crystal, space group, case, theory, remark, result, observed
Ta2Mo2AsP3, Cm, "(010) surface, 6.6 Å film", DFT (PBEsol), -, work function 4.69 eV, -
tetragonal ordered Sr0.5Ca0.5F2, "P4/mmm, tetragonal", -, r2SCAN meta-GGA, -, average volume per atom 14.8 A^3/atom, -
monoclinic CoPdGe2(001), "P2_1, monoclinic", thickness t = 9.7 Å, DFT (PBEsol), -, density of states N(E) averaged over approximately E_F ± 0.2 eV 0.481 states/eV per atom, -
Ga2AlP2As, Cm, "(010) surface, 5.9 Å film", revPBE+D3(BJ), -, theoretical electronic band gap 0.36 eV, -
Si2CGe, Cm, "(010) surface, 5.2 Å film", PET-OMAD-S (machine-learned potential), -, surface energy γ 1.31 J m⁻², -
monoclinic ordered Sn0.5Si0.5O2, "C2, monoclinic", -, DFT (PBE), -, average volume per atom 18.4 A^3/atom, -
Ge2PBr, Pmn21, "sheet, 1 layer", vdW-DF-cx, -, ionization potential (IP) 5.44 eV, -
B3 aluminum arsenide, -, -, GFN1-xTB (tight binding), -, average volume per atom 21.7 A^3/atom, volume 22.67 Å³/atom (diffraction)
Bi2Sb2Se3S3, Cm, -, PBE+D3(BJ), -, average volume per atom 26.1 A^3/atom, -
orthorhombic Cs2PbCdBr5Cl, "Pmmm, orthorhombic", -, r2SCAN meta-GGA, -, crystallographic density D_x 4.533 g cm⁻³; average distance from each atom to its closest neighbor 3.001 angstrom; unit-cell edge length a 5.716 angstrom; cell parameter along the b axis 5.776 angstrom; c-axis length 11.32 angstrom; mean bond length at the Br site for 2-fold coordination 2.859 angstrom, -
orthorhombic FeW3Co2Ni2, "Cmm2, orthorhombic", -, DFT (PBEsol), -, mean bond length at the Fe site for 12-fold coordination 2.580 angstrom, -
CuPt-ordered In2AsSb, R3m, "(11-20) surface, 4.5 Å film", r2SCAN meta-GGA, doubtful: it includes the strain energy of another functional's geometry, surface energy γ 0.39 J m⁻², -
orthorhombic ordered Ge1.5Si1.5N4, "Imm2, orthorhombic", -, PBE+D3(BJ), -, theoretical largest energy gap near the Fermi level 2.214 eV; theoretical energy separation between the highest filled and lowest empty states 2.214 eV, -
rhombohedral IrRu3Se8, "R-3, rhombohedral", -, DFT (PBEsol), -, "energy of mixing ΔE_mix (reference states: RuSe2 and IrSe2, both in space group Pa-3) -12.08 meV per atom", -
zincblende zinc sulfide(110), -, thickness t = 3.8 Å, DFT (PBE), -, theoretical minimum vertical band gap 2.864 eV, "bulk ZnS (sphalerite, F-43m): band gap 3.6 eV (at Γ)"
HfTa2C3, Immm, -, r2SCAN meta-GGA, doubtful: it includes the strain energy of another functional's geometry, ΔE_f -0.91 eV per atom, -
rhombohedral ordered Zr0.2Ti0.8N, "R-3m, rhombohedral", "neutral N vacancy (site 2 of 3), 40 atoms per supercell", r2SCAN meta-GGA, -, density of states N(E) averaged over approximately E_F ± 0.4 eV 0.404 states/eV per atom, -
tetragonal LaPd2Sb2(100), "P4/nmm, tetragonal", thickness t = 6.9 Å, DFT (PBEsol), -, average distance from each atom to its closest neighbor 2.736 angstrom; z_max − z_min of the slab's atomic positions 5.282 angstrom; minimum nearest-neighbour distance 2.542 angstrom, -
monoclinic Ru3Rh2NiAl6, "C2/m, monoclinic", "neutral Al-on-Ru antisite (8-fold site), 24 atoms per supercell", DFT (PBE), -, density of states N(E) averaged over approximately E_F ± 0.4 eV 0.293 states/eV per atom, -
rhombohedral YGaO3, "R3c, rhombohedral", -, DFT (PBEsol), -, bulk elastic modulus 146 GPa, -
monoclinic gallium oxide(001), -, thickness t = 22.6 Å, HSE06@PBE, -, theoretical electronic band gap 2.91 eV, "bulk Ga2O3 (β, C2/m): optical gap 4.7 eV (single crystal, (001) face, UV transmission)"
In2Ga2AlP5, Cm, "As substituting for P (next to 1 Al and 3 Ga), 1 in 15", r2SCAN meta-GGA, -, unit-cell edge length a 13.22 angstrom; cell parameter along the b axis 3.989 angstrom; c-axis length 9.795 angstrom; average distance from the dopant site to its 4 nearest neighbors 2.462 angstrom; volume change per atom 0.756 %, -
TaMoSe4, Pmmn, -, PBE+D3(BJ), -, ΔE_f -0.73 eV per atom, -
ordered GaAs0.5Sb0.5, -, "film, in (11-20) orientation,, around 8 Å thick, {110} surface in the parent cubic setting, substitutional P on the outermost As sites", DFT-LDA, -, ionization potential (IP) 5.02 eV, -
monoclinic In2AlP2As, "Cm, monoclinic", -, PET-OMAD-S (machine-learned potential), -, average volume per atom 24.5 A^3/atom, -
orthorhombic barium titanate (BaTiO3), "Pmm2, orthorhombic", "neutral Ba vacancy, 30-atom supercell at +1.5% equibiaxial strain parallel to (100), pure elements as reservoirs", DFT (PBEsol), -, formation enthalpy 9.14 eV, -
orthorhombic Co3Cu2(001), "Immm, orthorhombic", thickness t = 18.2 Å, DFT-LDA, -, surface energy γ 3.29 J m⁻², -
SrLa, -, "film, in (11-20) orientation,, thickness ~12 Å, Na replacing the outermost Sr atoms", DFT (PBEsol), -, average distance from each atom to its closest neighbor 3.436 angstrom; vertical height h between the lowest and highest atoms 10.13 angstrom; shortest interatomic distance between a substituted site and the remainder of the film 3.779 angstrom, -
CdHgSSe, R3m, "(11-20) surface, 8.5 Å film", SCAN, doubtful: it includes the strain energy of another functional's geometry, surface energy γ 0.28 J m⁻², -
orthorhombic MgSiAs2O8, "Amm2, orthorhombic", "neutral As vacancy (site 1 of 2), 24 atoms per supercell", r2SCAN meta-GGA, -, mean outward relaxation of the nearest neighbours around the defect -0.125 angstrom; largest displacement magnitude among host-lattice atoms 0.701 angstrom, -
tetragonal InLiO, "P4/mmm, tetragonal", -, LDA+U, -, density of states N(E) averaged over approximately E_F ± 0.4 eV 0.169 states/eV per atom, -
β-tin nitride(0001), -, thickness t = 8.6 Å, DFT (PBE), -, ionization potential (IP) 5.81 eV, Sn3N4 (Fd-3m): ionisation energy 5.9 eV (film)